First-principles data

At the LAK level, HfZrN2 in Pm (remark: doubtful: it includes the strain energy of another functional's geometry) shows an E_form of -1.82 eV/atom.
At the MACE-MPA-0 (machine-learned potential) level, cubic OSZr shows an E_form of -2.55 eV/atom.
According to SevenNet-0 (machine-learned potential), Ag3AsO4 in P-43n, cubic has an E_form of -0.66 eV/atom. As measured, it has a formation enthalpy of -634 kJ/mol (powder, 298 K, tabulated standard enthalpy).
At the PET-OMAD-S (machine-learned potential) level, MoReSe4 in Cm (remark: doubtful: it includes the strain energy of another functional's geometry) shows an E_form of -0.43 eV/atom.
According to MS2, CuH2 in P42/mnm, tetragonal (remark: doubtful: it includes the strain energy of another functional's geometry) has an E_form of 0.34 eV/atom.
At the LDA level, AlGa2InSb4 in Cm, monoclinic (remark: doubtful: it includes the strain energy of another functional's geometry) shows an E_form of -0.09 eV/atom.
At the PBE level, Pb5S2Se2Te in R-3m, rhombohedral (remark: doubtful: it includes the strain energy of another functional's geometry) shows an E_form of -0.51 eV/atom.
According to PET-OMat-S (machine-learned potential), AuCo3Sn4 in P2/m has an E_form of -0.07 eV/atom.
At the PET-OMAD-S (machine-learned potential) level, Ag4Cu4ZnCd3 in Pmm2 shows an E_form of 0.08 eV/atom.
According to PBEsol, CInTi2 MAX phase has an E_form of -0.77 eV/atom.
At the PET-OMat-S (machine-learned potential) level, CuLiS in P42/mmc, tetragonal shows an E_form of -0.72 eV/atom.
At the RPBE level, trirutile-type MgO6Ta2 (remark: doubtful: it includes the strain energy of another functional's geometry) shows an E_form of -2.66 eV/atom.
At the PBE+rVV10L level, Cl4N4SnTiZr2 in Fmm2, orthorhombic (remark: doubtful: it includes the strain energy of another functional's geometry) shows an E_form of -1.37 eV/atom.
At the PBEsol level, BaCa2NBi in P4/mmm shows an E_form of -0.92 eV/atom.
At the PBEsol level, vaesite (NiS2) shows an E_form of -0.38 eV/atom. When it is measured, the formation enthalpy is -130 kJ/mol, or -0.46 eV/atom.
According to PBE, SnSiGe2O8 in P-1 has an E_form of -1.81 eV/atom.
At the PBEsol level, Cd2Mg2S2SeTe in Pm, monoclinic shows an E_form of -0.85 eV/atom.
At the r2SCAN+rVV10 level, Se5S4 in P1 (remark: doubtful: it includes the strain energy of another functional's geometry) shows an E_form of 0.02 eV/atom.
According to PET-OMAD-S (machine-learned potential), ZrPtSi in F-43m has an E_form of -1.06 eV/atom.
According to LDA, Al2Ga2NP3 in I-42m, tetragonal has an E_form of -0.57 eV/atom.
According to PET-OMat-S (machine-learned potential), Ga2In2P3Sb in Cmm2, orthorhombic has an E_form of -0.21 eV/atom.
According to PBEsol, Al5As2PSb2 in Cm, monoclinic has an E_form of -0.30 eV/atom.
At the r2SCAN+D3(BJ) level, anatase-type IrO2 shows an E_form of -0.62 eV/atom. Measurements on IrO2 (P42/mnm) find a formation enthalpy of -249.4 kJ/mol.
According to PBEsol, Si2TiZr in Pmn21, orthorhombic has an E_form of -0.92 eV/atom.